crystal  symmetry  case  functional  remark  result  expt.
purple plague (AuAl2)  Fm-3m  at 8 GPa  GGA-PBEsol  -  electronic DOS in a window of about ±0.2 eV centered on the Fermi energy 0.292 states/eV per atom; average Fermi velocity 10.97 10⁵ m/s; melting temperature 1123 K  AuAl2 (Fm-3m) at ambient pressure: melting point 1333 K
Ir2LiTl  P63/mmc  -  GGA-PBE  -  electronic DOS in a window of about ±0.2 eV centered on the Fermi energy 1.034 states/eV per atom  -
O5TiW  Amm2  +1.2% isotropic strain within the (001) plane  GGA-PBE  doubtful: the average over energy may be far from the value at the Fermi level itself, and can even change the other way  electronic DOS in a window of about ±0.2 eV centered on the Fermi energy 0.083 states/eV per atom  -
CTaW  P3m1  -  GGA-PBEsol  -  electronic DOS in a window of about ±0.2 eV centered on the Fermi energy 0.326 states/eV per atom; average Fermi velocity 6.760 10⁵ m/s  -
P3TaVW  Cm  -  GGA-PBEsol  -  electronic DOS in a window of about ±0.2 eV centered on the Fermi energy 0.420 states/eV per atom  -
FePt2  I4/mmm  using the FeNi2 cell parameters  PW91  -  electronic DOS in a window of about ±0.2 eV centered on the Fermi energy 0.999 states/eV per atom; average Fermi velocity 4.369 10⁵ m/s; spin polarization near the Fermi level 22.50 %; maximum site-projected spin moment 2.086 μ_B  -
Ag3AuIn2  P-6m2  pressure: 2 GPa  GGA-PBEsol  -  electronic DOS in a window of about ±0.2 eV centered on the Fermi energy 0.225 states/eV per atom  -
CoPd  R-3m  -  GGA-PBEsol  -  electronic DOS in a window of about ±0.2 eV centered on the Fermi energy 1.097 states/eV per atom; average Fermi velocity 3.546 10⁵ m/s; spin polarization near the Fermi level -74.01 %; maximum site-projected spin moment 1.882 μ_B  CoPd (phase not stated): ordered moment 1.97 μB (for Co, neutron diffraction)
O4TiV  I-4m2  -  LDA  doubtful: the average over energy may be far from the value at the Fermi level itself, and can even change the other way  electronic DOS in a window of about ±0.2 eV centered on the Fermi energy 0.538 states/eV per atom; spin polarization near the Fermi level 91.77 %  -
hexagonal nickel sulphide  -  using the NiAs cell parameters  revPBE  -  electronic DOS in a window of about ±0.2 eV centered on the Fermi energy 0.864 states/eV per atom; average Fermi velocity 3.103 10⁵ m/s; maximum site-projected spin moment 0.000 μ_B  unstrained NiS (hexagonal, P63/mmc): ordered moment 1.7 μB (for Ni, neutron diffraction)
CCo3Fe3Ga2  P4mm  pressure: 4.5 GPa  GGA-PBEsol  -  electronic DOS in a window of about ±0.2 eV centered on the Fermi energy 0.736 states/eV per atom; spin polarization near the Fermi level -64.53 %; maximum site-projected spin moment 2.365 μ_B  -
PbSn  R-3m  under biaxial strain of +3% in the (10-10) plane, other dimensions fixed  GGA-PBEsol  -  electronic DOS in a window of about ±0.2 eV centered on the Fermi energy 0.546 states/eV per atom; average Fermi velocity 12.64 10⁵ m/s; average in-plane stress (tensile positive) 2.620 GPa  -
As2PbSi  P3m1  -  GGA-PBEsol  -  electronic DOS in a window of about ±0.2 eV centered on the Fermi energy 0.286 states/eV per atom; average Fermi velocity 6.766 10⁵ m/s  -
LiNiAl2  Fm-3m  -  SCAN  -  electronic DOS in a window of about ±0.2 eV centered on the Fermi energy 0.236 states/eV per atom; average Fermi velocity 9.775 10⁵ m/s  -
Hf2TiWN4  P2/m  -  GGA-PBE  -  electronic DOS in a window of about ±0.2 eV centered on the Fermi energy 0.339 states/eV per atom  -
Cd2Zn  I4/mcm  -  GGA-PBE  -  electronic DOS in a window of about ±0.2 eV centered on the Fermi energy 0.299 states/eV per atom  -
FeNbO6Pb2  P4/mmm  -  GGA-PBEsol  -  electronic DOS in a window of about ±0.2 eV centered on the Fermi energy 0.313 states/eV per atom; spin polarization near the Fermi level -47.22 %; maximum site-projected spin moment 3.004 μ_B  PbFe0.5Nb0.5O3 (alloy, rhombohedral perovskite, R3): ordered moment 0.8 μB (polycrystal, for Fe, 77 K, neutron diffraction)
Nb2P4TaW  Amm2  -  AM05  -  electronic DOS in a window of about ±0.2 eV centered on the Fermi energy 0.319 states/eV per atom  -
Au2InSb3  P3m1  -  GGA-PBEsol  -  electronic DOS in a window of about ±0.2 eV centered on the Fermi energy 0.563 states/eV per atom  -
MoS4V  P-6m2  -3.6% isotropic strain within the (0001) plane  optB88-vdW  -  electronic DOS in a window of about ±0.2 eV centered on the Fermi energy 0.408 states/eV per atom; spin polarization near the Fermi level -13.18 %; maximum site-projected spin moment 0.424 μ_B  -
Au2Cl3  R-3c  -  WC  -  electronic DOS in a window of about ±0.2 eV centered on the Fermi energy 0.857 states/eV per atom  -
TiBiAl2O6  R32  -  GGA-PBE  -  electronic DOS in a window of about ±0.2 eV centered on the Fermi energy 0.330 states/eV per atom; spin polarization near the Fermi level 99.92 %; maximum site-projected spin moment 0.738 μ_B  -
Zr3Nb2C5  I4/mmm  -  revPBE  -  electronic DOS in a window of about ±0.2 eV centered on the Fermi energy 0.300 states/eV per atom  -
NaAs  P4/mmm  -  BLYP  -  electronic DOS in a window of about ±0.2 eV centered on the Fermi energy 0.358 states/eV per atom; average Fermi velocity 9.912 10⁵ m/s; relative energy E_rel (reference: P212121 structure) 156.2 meV/atom  -
MoN (molybdenum mononitride)  P63/mmc  +0.8% isotropic strain within the (0001) plane  LDA  -  electronic DOS in a window of about ±0.2 eV centered on the Fermi energy 0.405 states/eV per atom  -
MgO4SrV  I4mm  -  GGA-PBEsol  -  electronic DOS in a window of about ±0.2 eV centered on the Fermi energy 0.336 states/eV per atom; spin polarization near the Fermi level 83.76 %; maximum site-projected spin moment 0.759 μ_B  -
BiS2Se2Ta  -  atomically thin sheet  GGA-PBEsol  doubtful  electronic DOS in a window of about ±0.2 eV centered on the Fermi energy 0.204 states/eV per atom  -
B2 FeTi  -  -  GGA-PBEsol  doubtful  electronic DOS in a window of about ±0.2 eV centered on the Fermi energy 0.297 states/eV per atom  -
BrIn2Sb  P-6m2  -  LDA  -  electronic DOS in a window of about ±0.2 eV centered on the Fermi energy 0.298 states/eV per atom  -
Ag3Pt  Pm-3m  -  PW91  -  electronic DOS in a window of about ±0.2 eV centered on the Fermi energy 0.326 states/eV per atom; average Fermi velocity 8.687 10⁵ m/s  -
HfWSiPd  Pmmm  at 2.5 GPa  AM05  -  electronic DOS in a window of about ±0.2 eV centered on the Fermi energy 0.562 states/eV per atom  -
ordered Ge2.5Si1.5C  R3m  under biaxial strain of +3% in the (0001) plane, other dimensions fixed  GGA-PBE  -  electronic DOS in a window of about ±0.2 eV centered on the Fermi energy 0.083 states/eV per atom  -